Simulation summary

| Crystal | Space group | System | measured | Method | Remark | Result |
|---|---|---|---|---|---|---|
| ordered Ge1.5SnSi0.5N4 | C2, #5 | - | - | GGA-PBEsol | - | B0 158 GPa |
| CoAgSi4 | R-3m | (11-20) surface, 5.7 Å film | - | GGA-PBE | - | electron work function 4.82 eV |
| antiperovskite Mn3AlN | - | C replacing N, 25% C | - | r²SCAN | - | density of states within about 0.4 eV of the Fermi energy 0.525 states/eV per atom; spin polarization around the Fermi energy -51.07 %; net magnetic moment of the simulation cell (spin only) 37.97 μ_B; highest spin moment of any atom 3.278 μ_B |
| ordered PbS0.6Se0.2Te0.2 | R3m, #160 | (11-20) face, 8.6 Å film | - | PW91 | - | ionization energy 4.55 eV |
| silicon (Si) | - | (111) face, 12.6 Å film, hydrogen-capped | - | HSE | - | CBM depth below vacuum 3.53 eV |
| KNaBiNbO6 | F-43m, #216 | - | - | PW91 | - | average electron effective mass 0.26 m₀ |
| Sr2HfTiO6 | I4/m | - | - | MACE-MPA-0 (machine-learned potential) | - | lowest zone-center optical phonon frequency (negative if imaginary) -39.60 cm^-1 |
| chalcopyrite zinc tin phosphide | - | - | a = 5.65, c = 11.3 Å (chalcopyrite, 298 K), density = 4.52 g/cm³ (chalcopyrite, 298 K, X-ray) | GGA-PBEsol | - | lattice parameter a 5.621 Å; c-axis length 11.28 Å; theoretical density 4.586 g/cc; mean nearest-neighbour distance 2.400 Å; closest atom–atom distance 2.361 Å |
| CaFCl | P3m1, #156 | - | - | rVV10 | - | average electron effective mass 1.26 m₀ |
| intermetallic PtCu4 | R-3m, #166 | - | - | PET-OMat-S (machine-learned potential) | - | B0 160 GPa |
| Mg2Cd3SeTe4 | Cm | - | - | GGA-PBE | - | hole eff. mass (directional harmonic avg.) 0.505 m₀ |
| NbTiCN | I-4m2, #119 | - | - | r²SCAN | - | volume per atom 10.5 Å³ per atom |
| Cd6SSe5 | P3m1 | Te substituting for Se (site 3 of 5), 1 in 15 | - | optB88-vdW | - | substitutional energy 0.61 eV |
| tantalum aluminum boride (TaAlB4) | Pmmm, #47 | - | - | GGA-PBE | - | lattice parameter a 3.034 Å; b lattice parameter 3.327 Å; c-axis length 5.273 Å |
| ordered Hg0.5Zn0.5S0.5Se0.5 | P3m1, #156 | (11-20) face, 4.0 Å film | - | RPBE | doubtful: it includes the strain energy of another functional's geometry | surface energy σ 0.09 J/m^2 |
| Sn2Ge5Si | I-4 | P substituting for Si, 1 in 4 | - | RPBE | doubtful: it includes the strain energy of another functional's geometry | substitutional energy 0.29 eV |
| ordered InP0.5Sb0.5 | P3m1, #156 | - | - | GGA-PBEsol | - | B0 51 GPa |
| ordered Cs0.5K0.5Ag2Cl2I0.5Br0.5 | Pm, #6 | - | - | AM05 | doubtful: it includes the strain energy of another functional's geometry | formation energy referenced to the Pm phases of Cs2Ag4Cl4IBr and K2Ag4Cl4IBr 2.197 meV per atom |
| antimony arsenide (SbAs) | R3m, #160 | - | SbAs (R-3m): volume = 25.35 Å³/atom (diffraction) | AM05 | - | volume per atom 26.0 Å³ per atom |
| ordered W0.5Mo0.5SSe | Cm, #8 | P replacing S (next to 1 Mo and 2 W), 1 in 12 | W0.5Mo0.5SSe (alloy, P63/mmc): optical gap = 1.74 eV (nanostructure, UV-Vis absorbance) | GFN1-xTB (tight binding) | - | calculated max. energy gap near EF 1.462 eV; calculated ε(lowest unoccupied) − ε(highest occupied) 0.000 eV |
| Ga5N2P2As | R3m, #160 | - | - | r²SCAN | - | lattice parameter a 3.625 Å; c-axis length 44.84 Å |
| ordered Mg0.25Cd0.5Zn0.25Te | Amm2, #38 | Bi replacing Te (next to 2 Cd, 1 Mg and 1 Zn), 1 in 16 | - | r²SCAN | - | substitutional energy 2.31 eV |
| GaAl5AsP5 | Cm, #8 | - | - | PET-OMat-S (machine-learned potential) | - | B0 80 GPa |
| ordered In0.5Ga0.1Al0.4P | Pm, #6 | - | - | GGA-PBEsol | - | hole eff. mass (directional harmonic avg.) 0.242 m₀; formation energy referenced to the Cm phases of Ga3Al2P5 and In3Al2P5 3.886 meV per atom |